Computed values

With GGA-PBE, we obtain for Hf$_8$Al$_2$C$_3$N$_3$ in P$\bar{3}$m1 a V/N of 14.3 Å³ per atom.

With revTPSS, we obtain for LaScAl$_2$O$_6$ in P$\bar{3}$m1 a V/N of 12.0 Å³ per atom.

Calculations on Si$_4$Ge$_3$C in P$\bar{4}$3m with LDA yield a V/N of 17.5 Å³ per atom.

With r²SCAN, we obtain for Hf3Mo3C2N4 in P-3m1 a V/N of 11.4 Å³ per atom.

Calculations on W2MoN3 in P-6m2 (-1% biaxial strain in the (0001) plane) with GGA-PBE yield a V/N of 10.3 Å³ per atom.

With GGA-PBEsol, we obtain for Fe$_2$NiCu$_2$ in Immm a V/N of 11.1 Å³ per atom.

Calculations on Zr2TiN3 in P-3m1 with GGA-PBEsol yield a V/N of 11.0 Å³ per atom.

With GGA-PBEsol, we obtain for ordered Cd$_{0.8}$Zn$_{0.2}$O in R$\bar{3}$m a V/N of 12.4 Å³ per atom.

Calculations on NaNiSe2 in C2/c (+2% biaxial strain in the (001) plane) with GGA-PBEsol yield a V/N of 21.1 Å³ per atom.

Calculations on Mg14ZnSb in P-6m2 with GGA-PBEsol yield a V/N of 21.8 Å³ per atom.

Calculations on LaYAl$_2$O$_6$ in P4/mmm with GGA-PBE yield a V/N of 10.7 Å³ per atom.

With GGA-PBE, we obtain for cubic BaZrO$_3$ in Pm$\bar{3}$m a V/N of 15.3 Å³ per atom. Measurements on BaZrO3 (Pm-3m) find a volume of 14.73 Å³/atom (diffraction).